Calculated properties

LaB6 (Pm-3m), Zr substituting for La, 1 in 4; vdW-DF-cx; DOS within ~0.4 eV of E_F: 0.145 states/eV per atom
NbNiAl2 (I-4m2), Ga substituting for Al (site 2 of 2), 1 in 18; PBEsol; DOS within ~0.4 eV of E_F: 0.800 states/eV per atom
NbWS₄ (P6̄m2, #187), neutral W vacancy, 24-site supercell; GFN1-xTB (tight binding); DOS within ~0.4 eV of E_F: 0.735 states/eV per atom
NbMo₃S₈ (Pmm2, #25), Bi on the Mo site (site 1 of 3), 1-in-6 replacement; r2SCAN+D3(BJ); DOS within ~0.4 eV of E_F: 0.350 states/eV per atom
Nb₂Mo₂Ge₃Si₅ (Amm2, #38), neutral Ge vacancy (site 3 of 3), 36-site supercell; r2SCAN; DOS within ~0.4 eV of E_F: 0.360 states/eV per atom
WMo (Imma, #74), neutral W vacancy, 36-site supercell; PBE; DOS within ~0.4 eV of E_F: 0.562 states/eV per atom
Au₅CuSn₆ (P3̄m1, #164), neutral Sn vacancy (site 1 of 3), 36-site supercell; PBEsol; DOS within ~0.4 eV of E_F: 0.366 states/eV per atom
η-MgZn₂ (P6₃/mmc, #194); r2SCAN (remark: doubtful); DOS within ~0.4 eV of E_F: 0.245 states/eV per atom
HfZr₂TiSi₈ (Cm, #8); r2SCAN; DOS within ~0.4 eV of E_F: 0.237 states/eV per atom
KNa₂CoF₆ (Fm3̄m, #225); PBE+U (remark: doubtful); DOS within ~0.4 eV of E_F: 0.383 states/eV per atom; spin polarisation near the Fermi level: -100 %
B2 cobalt aluminide (Pm3̄m, #221), neutral Co vacancy, 32-site supercell; PBEsol (remark: doubtful: the average over energy may be far from the value at the Fermi level itself, and can even change the other way); DOS within ~0.4 eV of E_F: 0.444 states/eV per atom
CSi3 (Pm), neutral O interstitial, 24-atom cell; PBEsol; DOS within ~0.4 eV of E_F: 0.167 states/eV per atom
stage-1 LiC₆, neutral N at an interstitial site, 42-site supercell; r2SCAN+D4 (remark: doubtful); DOS within ~0.4 eV of E_F: 0.167 states/eV per atom
NbWCSi (Pmm2, #25); PBEsol; DOS within ~0.4 eV of E_F: 0.438 states/eV per atom; Voigt–Reuss–Hill shear modulus: 93.17 GPa; polycrystalline Young's modulus (Hill): 247.3 GPa; Poisson's ratio (Hill): 0.327
FePt₂Hg (P4/mmm, #123), neutral Fe vacancy, 32-site supercell; PBE; DOS within ~0.4 eV of E_F: 0.639 states/eV per atom; spin polarisation near the Fermi level: -43.07 %; total spin magnetic moment of the cell: 25.68 Bohr magnetons; maximum site-projected spin moment: 3.131 Bohr magnetons
Hf₂TiCN₂ (P3m1, #156), Se on the C site, 1-in-4 replacement; PBEsol; DOS within ~0.4 eV of E_F: 0.294 states/eV per atom
Cu (Fm-3m); LDA; DOS within ~0.4 eV of E_F: 0.307 states/eV per atom; Voigt–Reuss–Hill shear modulus: 71.79 GPa; polycrystalline Young's modulus (Hill): 192.6 GPa; single-crystal elastic constant C11: 251.9 GPa; single-crystal elastic constant C12: 177.0 GPa; single-crystal elastic constant C44: 110.9 GPa; vs experimental value: shear modulus 44 GPa (approximate value), Young's modulus 117 GPa (fcc), C11 176.2 GPa (0 K, adiabatic), C12 120.9 GPa (fcc, 300 K, electromagnetic acoustic resonance), C44 75 GPa (cubic, single crystal, 298 K)
Fe₅Co₂PtNi₂ (P4mm, #99), Au on the Fe site (next to 4 Co, 4 Fe and 4 Ni), 20% Au-doped; vdW-DF2; DOS within ~0.4 eV of E_F: 0.868 states/eV per atom; spin polarisation near the Fermi level: -58.36 %; total spin magnetic moment of the cell: 15.77 Bohr magnetons; maximum site-projected spin moment: 2.821 Bohr magnetons
Ca3GeN (Pm-3m); PBEsol; DOS within ~0.4 eV of E_F: 0.678 states/eV per atom; Voigt–Reuss–Hill shear modulus: 40.82 GPa; polycrystalline Young's modulus (Hill): 99.94 GPa; single-crystal elastic constant C11: 108.7 GPa; single-crystal elastic constant C12: 36.22 GPa; single-crystal elastic constant C44: 44.19 GPa
rhombohedral antimony; PBE; DOS within ~0.4 eV of E_F: 0.220 states/eV per atom
MoGeSi (Pmn2₁, #31); r2SCAN; DOS within ~0.4 eV of E_F: 0.111 states/eV per atom
Pb₄HfNbTi₂O₁₂ (Amm2, #38); r2SCAN (remark: doubtful); DOS within ~0.4 eV of E_F: 0.178 states/eV per atom
Ti₂NbN₃ (I4/mmm, #139), vanadium on the Nb site, 1-in-5 replacement; PBE+rVV10L; DOS within ~0.4 eV of E_F: 0.444 states/eV per atom
HfZr₂Ni₃Al₃ (Amm2, #38); r2SCAN; DOS within ~0.4 eV of E_F: 0.468 states/eV per atom